DFT-PBEsol run on FH₄K₅ (R-3m) finished: calculated direct band gap = 3.497 eV
DFT-HSE06 run on silver gold selenide Ag₃AuSe₂ (R-3c) finished: calculated direct band gap = 1.418 eV [experiment: Ag3AuSe2 (I4132): band gap = 0.9 eV (powder, diffuse reflectance)]
DFT-HSE06 run on barium palladium selenide Ba₂PdSe (R-3m) finished: calculated direct band gap = 1.184 eV
DFT-HSE06 run on tin cadmium sulfide SnCdS₂ (P3m1) finished: calculated direct band gap = 1.654 eV
PBEsol+SOC run on AcInSe2 (R-3m) finished: calculated direct band gap = 1.197 eV
evGW0@r2SCAN run on In2GaP2Sb (I-4m2), at 0.5 GPa finished: calculated direct band gap = 0.890 eV
DFT (LDA) run on In3AlP4 (R3m), +1.5% shear strain between [11-20] and [0001] finished: calculated direct band gap = 0.884 eV [experiment: In3AlP4 (alloy, P63mc): band gap = 2.05 eV (nanostructure, 300 K, cathodoluminescence)]
r2SCAN+D3(BJ) run on BrFILa (R3m) finished: calculated direct band gap = 3.288 eV
DFT-r2SCAN run on strontium lead oxide Sr₃PbO₄ (Amm2) finished: calculated direct band gap = 2.334 eV
GW (G₀W₀@HSE06) run on sodium mercury indium telluride Na₃Hg₂In₃Te₈ (P-4), at 1.5 gigapascals finished: calculated direct band gap = 1.671 eV
DFT-HSE06 run on C₃N₆Sc₂ (C2/m) finished: calculated direct band gap = 3.314 eV
DFT-r2SCAN run on Ge₃Si₂Sn (Cm) finished: calculated direct band gap = 0.867 eV
LDA+SOC run on Al₂AsSb (P3m1), -1% equibiaxial strain in (0001) finished: calculated direct band gap = 0.146 eV
DFT (LDA) run on Ca3BPO3 (P63/mmc) finished: calculated direct band gap = 2.498 eV
DFT-HSE06 run on Br₂HfI₄Na₂ (C2/m) finished: calculated direct band gap = 3.316 eV
DFT-HSE06 run on LiRbNa2S2 (P4mm) finished: calculated direct band gap = 2.996 eV